First-principles data

tetragonal PtCo$_{2}$PdNi$_{4}$ [P-4m2]
functional: r²SCAN
magnetic moment per atom: 0.95 Bohr magnetons per atom

rhombohedral FeZnPb$_{2}$O$_{6}$ [R3], +1.5% uniaxial deformation along [0001]
functional: SOGGA
magnetic moment per atom: 0.41 Bohr magnetons per atom

monoclinic Ni$_{3}$Co$_{2}$ [C2/c]
functional: HSE06
magnetic moment per atom: 1.26 Bohr magnetons per atom

orthorhombic MnFeCo$_{2}$Ni [Fmm2], +2.4% isotropic strain within the (001) plane
functional: r²SCAN
magnetic moment per atom: 2.02 Bohr magnetons per atom

Fe2Pd5Ni2Si [P4/mmm]
functional: PBEsol
remark: doubtful
magnetic moment per atom: 0.86 Bohr magnetons per atom

LaFe3Ge2 [P63/mmc], spins ferromagnetic
functional: vdW-DF2
magnetic moment per atom: 0.91 Bohr magnetons per atom

Rb5RhSO2 [P4/mmm]
functional: PBEsol
magnetic moment per atom: 0.22 Bohr magnetons per atom

hexagonal ZrMn$_{6}$AlIn$_{3}$Sn$_{2}$ [P-6m2], AFM, alternating (10-11) planes
functional: MS-PBEl
magnetic moment per atom: 0.00 Bohr magnetons per atom

tetragonal Au$_{4}$MnSe$_{4}$ [I-42m]
functional: r²SCAN+rVV10
magnetic moment per atom: 0.44 Bohr magnetons per atom

tetragonal CoAu$_{7}$ [I4/mmm]
functional: PBEsol
remark: not the ground state
magnetic moment per atom: 0.22 Bohr magnetons per atom

tetragonal Li$_{2}$EuGeS$_{4}$ [I-42m], +0.75% isotropic strain within the (100) plane
functional: r²SCAN
magnetic moment per atom: 0.88 Bohr magnetons per atom

tetragonal Mn$_{3}$Fe$_{3}$Pt$_{2}$Ni$_{2}$ [P4mm], at 6 gigapascals
functional: PBEsol
magnetic moment per atom: 1.74 Bohr magnetons per atom

cubic CoIr$_{3}$Ga$_{4}$ [Im-3m]
functional: LDA
magnetic moment per atom: 0.00 Bohr magnetons per atom

rhombohedral CoPd [R-3m], at 6 gigapascals
functional: PBEsol+SOC
magnetic moment per atom: 1.07 Bohr magnetons per atom
experiment: CoPd (alloy, Fm-3m) at ambient pressure: saturation moment per atom = 1.165 μB (magnetic induction)

tetragonal Mn$_{2}$IrCo$_{2}$PdGa$_{2}$ [P-4m2], +2.4% isotropic strain within the (001) plane
functional: PBEsol
magnetic moment per atom: 1.13 Bohr magnetons per atom

trigonal CsMoSO$_{6}$ [P312]
functional: LDA
magnetic moment per atom: 0.02 Bohr magnetons per atom

tetragonal V$_{2}$CoNiSi$_{2}$ [P-4m2], -1% isotropic strain within the (001) plane
functional: AM05
remark: doubtful
magnetic moment per atom: 0.00 Bohr magnetons per atom

cubic Mn$_{2}$Co$_{21}$B$_{6}$ [Fm-3m], -1.5% isotropic strain within the (001) plane
functional: PBEsol
magnetic moment per atom: 0.81 Bohr magnetons per atom

Ca2CuF8 [C2/m]
functional: PBEsol+U
magnetic moment per atom: 0.09 Bohr magnetons per atom

orthorhombic PuCo$_{2}$Si$_{2}$ [Fmmm], +1.5% uniaxial deformation along [100]
functional: PBEsol+SOC
magnetic moment per atom: 0.00 Bohr magnetons per atom

rhombohedral Ba$_{2}$CoAu [R3m], cell parameters taken from Ba$_{2}$IrAu
functional: r²SCAN
magnetic moment per atom: 0.37 Bohr magnetons per atom

tetragonal Mn$_{2}$Ga$_{5}$ [P4/mbm], (001) plane strained biaxially by -4.5%, remaining dimensions unchanged
functional: r²SCAN
magnetic moment per atom: 0.69 Bohr magnetons per atom
experiment: unstrained Mn2Ga5 (P4/mbm): saturation moment per atom = 0.3871 μB (magnetisation measurement)

monoclinic Mn$_{2}$SiGe [P2$_{1}$], +0.8% isotropic strain within the (001) plane
functional: HSE06
magnetic moment per atom: 1.23 Bohr magnetons per atom
experiment: unstrained MnSi0.5Ge0.5 (alloy, B20 cubic chiral, P213): saturation moment per atom = 0.5 μB (high-field magnetization)

orthorhombic Ca$_{2}$Co$_{2}$NiGe$_{2}$ [Pmma]
functional: PBE
magnetic moment per atom: 0.04 Bohr magnetons per atom

trigonal TaNbCo$_{4}$ [P-3m1]
functional: PBEsol+SOC
magnetic moment per atom: 0.40 Bohr magnetons per atom

orthorhombic Cr$_{2}$Pd$_{2}$AgAu$_{3}$ [Fmmm]
functional: PBEsol
magnetic moment per atom: 1.03 Bohr magnetons per atom

K2NiF4-type La$_{2}$NiO$_{4}$
functional: r²SCAN
remark: not the ground state
magnetic moment per atom: 0.28 Bohr magnetons per atom

orthorhombic CoNiInSb [Pmma], +1.5% isotropic strain within the (100) plane
functional: HSE06
remark: doubtful: the cells may be in different spin or electronic states, so their differences needn't come from the stated change
magnetic moment per atom: 0.36 Bohr magnetons per atom

rhombohedral Au$_{2}$AlFeO$_{4}$ [R-3m]
functional: PBEsol+SOC
magnetic moment per atom: 0.41 Bohr magnetons per atom

Ir2Co8Ni [C2/m]
functional: HSE06
magnetic moment per atom: 1.67 Bohr magnetons per atom

1T-vanadium ditelluride [P-3m1], +0.5% uniaxial deformation along [0001]
functional: rev-vdW-DF2+SOC
magnetic moment per atom: 0.25 Bohr magnetons per atom

tetragonal La$_{2}$Ni$_{3}$MnGa$_{4}$ [P-4m2]
functional: LDA
magnetic moment per atom: 0.24 Bohr magnetons per atom